[r2SCAN+D4] ScAsTe (Pnma): atomic volume = 22 Å3/atom
[r²SCAN] KO2Sm (#166), (10-17) slab: surface energy per unit area = 0.7 J/m2
[r²SCAN] TiFe4Ni15 (P4/mmm): bulk modulus B = 212 GPa
[derived from Eliashberg theory (on r2SCAN's linear response, with PBEsol's spin-orbit correction)] HfN4Ti3 (#221): depairing critical current density in the clean limit = 217 MA/cm²
[HSE06] Li4BiFeTe2O12 (P1): computed energy band gap = 2.4 eV
[time-dependent r2SCAN] Al3CuGd (#107): main EELS peak energy (TDDFT) = 15.0 eV
[r²SCAN] ThRu2Al10 (Cmcm): E_f = -0.6 eV/atom
[HSE06+D3] S2Si (#43): computed direct band gap = 4.34 eV, volumetric mass density = 2.26 g/cm3, ΔE vs. competing phases = 18 meV atom⁻¹ [expt.: S2Si (orthorhombic, Ibam): density 2.04 g/cm³]
[r²SCAN] Ag4Au5Ga2 (Pbam): net magnetic moment μ = 0.0 μB/atom
[HSE06] AgGaGe2Se6 (#9): computed direct band gap = 2.25 eV [expt.: AgGaGe2Se6 (Fdd2): optical gap 2.16 eV (single crystal, 300 K, at fixed absorption level 300 cm-1, optical transmission)]
[r2SCAN+DMFT at 600 K with a fixed double counting] TaMnSi (P-62m) (remark: with mostly assumed scattering): paramagnetic DMFT electronic thermal conductivity at 600 K = 10.3 W/mK
[r²SCAN] L12 Al3Sc: bulk modulus B = 94 GPa [expt.: bulk modulus 91.5 GPa (L12 ordered cubic, 298 K)]
[HSE06] ZnAlPS (R3m): HSE06 frequency of the strongest IR mode = 456 1/cm, IR intensity of the strongest mode (HSE06) = 733 km/mol per formula unit, volume-normalized sum of all IR mode intensities calculated with HSE06 = 20.48 km/mol per Å³, relative contribution of the most intense peak to the total infrared intensity at the HSE06 level = 44 %, maximum phonon frequency ω_max at Γ (HSE06, no NAC) = 456 1/cm
[Boltzmann equation in PET-OMat, on a structure that the potential relaxed and DFT didn't] Mn2O6Sc (#162), temperature: 300 (remark: without scattering by electrons or spins; metallic, and in good metals electrons carry most of the heat; the lattice part leaves out scattering by electrons, so may be too high): MLIP-BTE κl ∥ b at 300 K = 10.65 W/mK, c-axis lattice thermal conductivity at 300 K from the Boltzmann transport equation with a machine-learned potential = 6.64 W/mK
[r²SCAN] Cu4Sr3Zn4 (#71): atomic volume = 20 Å3/atom
[r2SCAN+rVV10] Ca3CdO4 (#59), (021) slab: surface energy per unit area = 1.0 J/m2
[HSE06] B4C (#8), temperature: 300: lattice thermal conductivity along the c axis at 300 K (BTE, HSE06) = 171.93 W/mK [expt.: B4C (rhombohedral, R-3m): thermal conductivity 29 W/(m K) (293 K)]
[r²SCAN] C2GaTa3 (#194): avg. imaginary dielectric constant from band-to-band transitions (800–2500 nm) = 32.1, average C_abs/V of a small sphere in water (λ = 700–1350 nm) = 2.8 μm² per μm³, average C_abs/V of a small sphere in water (λ = 400–700 nm) = 10.4 μm² per μm³
[Boltzmann equation in r2SCAN] Ca3WO6 (R-3): fractional contribution of intermode tunnelling to κph at T = 300 K from the phonon Boltzmann equation in r2SCAN = 6.89 %, lattice thermal conductivity anisotropy ratio κ_max/κ_min at 300 K (BTE, r2SCAN) = 1.09, smallest principal value of the lattice thermal conductivity tensor at 300 K from the Boltzmann transport equation with r²SCAN = 6.19 W/mK, r2SCAN average phonon linewidth-to-frequency ratio at 300 K = 1.8 %, r²SCAN-calculated mean κph at 300 K = 6.55 W/mK
[r2SCAN+rVV10] PtSiSr (#198): volumetric mass density = 7.56 g/cm3, ΔE vs. competing phases = -151 meV atom⁻¹, cohesive energy Ec = 5.37 eV/atom, electronic density of states at the Fermi level N(EF) = 0.17 per eV per atom
[r²SCAN] AgCuMgSiTe4 (#82): λ (r2SCAN, 0.1 holes/atom) = 0.48, Allen–Dynes log-average phonon frequency (0.1 holes/atom, r2SCAN) = 7.6 meV, superconducting critical temperature Tc at a hole doping of 0.1 per atom (anisotropic theory, r2SCAN) = 0.8 K, superconducting Tc at 0.1 holes/atom (r2SCAN) = 0.7 K
[r²SCAN] CdLa2O (#63): E_f = -1.7 eV/atom
[r²SCAN] BiPd (#194), (11-20) slab: surface energy per unit area = 0.8 J/m2
[r²SCAN] NTa3 (#182), (10-13) slab: vacuum work function = 4.0 eV